DFT results

With HSE, we obtain for TeO3 [R-3c] (-2.4% uniaxial strain along [0001]) an atomic volume of 11.5 Å³/atom. Experimentally, unstrained TeO3 (R-3c) has a volume of 11.35 Å³/atom (diffraction).
Calculations on AgAuS₄ [P2/c] with r²SCAN yield an atomic volume of 20.9 Å³/atom.
Calculations on Be₃Cd₃SSe₅ [Cm] with MACE-MPA-0 (machine-learned potential) yield an atomic volume of 22.6 Å³/atom.
With MACE-MPA-0 (machine-learned potential), we obtain for ordered Hg₀.₄Mg₀.₆Se₀.₈Te₀.₂ [Imm2] an atomic volume of 30.0 Å³/atom.
With GGA-PBEsol, we obtain for GePbSn₂ [P6̄m2] (+0.8% biaxial strain parallel to (101̄0)) an atomic volume of 33.4 Å³/atom.
Calculations on Ga₂N₅Sc₂Y [R3m] with LAK yield an atomic volume of 11.5 Å³/atom.
With MACE-MPA-0 (machine-learned potential), we obtain for AlFeMnW [F4̄3m] an atomic volume of 12.7 Å³/atom.
Calculations on rock-salt NbC [Fm-3m] (+1.6% biaxial strain in the (110) plane) with MEAM (force field) yield an atomic volume of 12.1 Å³/atom. In experiments on unstrained NbC (Fm-3m), the volume is 11.16 Å³/atom (diffraction).